crystal & symmetry & theory & remark & spin contribution to the V magnetic moment [μB] & experiment \\
\hline
A15 V3Sn & Pm-3n & BEEF-vdW & - & 0.00 & - \\
corundum-type O$_{3}$V$_{2}$ & - & r2SCAN meta-GGA & - & 1.38 & ordered moment = 1.2 μB (for V) \\
L21 GeRu$_{2}$V & - & revPBE & - & 0.99 & - \\
VMoO$_{5}$ (vanadium molybdenum oxide) & #85 & DFT (PBEsol) & - & 0.43 & ordered moment = 0.41 μB (for V, 2 K, neutron powder diffraction) \\
Pb2(VO)3(SeO3)5 & Pnma & PBE+D3 & D3 may have made this false & 0.65 & - \\
rock-salt NV & #225 & HSE06 hybrid DFT & - & 1.34 & - \\
CdI2-type Cl$_{2}$V & - & revPBE+D3 & - & 2.27 & - \\
1T-VSe2 & P-3m1 & HSE06+D3 & - & 1.35 & - \\
ClOV & #59 & r2SCAN0 & - & 1.54 & ordered moment = 1.48 μB (orthorhombic, for V, 4 K) \\
D022 Al$_{3}$V & #139 & r2SCAN-L & - & 0.00 & - \\
lacunar spinel GaSe$_{8}$V$_{4}$ & #216 & HSEsol & - & 1.75 & - \\
cubic GaS$_{8}$V$_{4}$ & - & PBE+U & - & 1.69 & GaS8V4 (R3m): ordered moment = 0.3 μB (for V, the larger of two sites' moments, at 1.5 K, by neutron diffraction, on a powder) \\
AsCV$_{2}$ MAX phase & - & DFT (PBE) & - & 0.00 & - \\
NaV$_{2}$O$_{4}$ (sodium vanadium oxide) & #15 & DFT (PBEsol) & - & 0.61 & - \\
Heusler Ni$_{2}$SnV & #225 & r2SCAN0 & - & 2.14 & - \\
V$_{4}$O$_{7}$ (vanadium oxide) & #2 & optB86b-vdW & - & 1.24 & - \\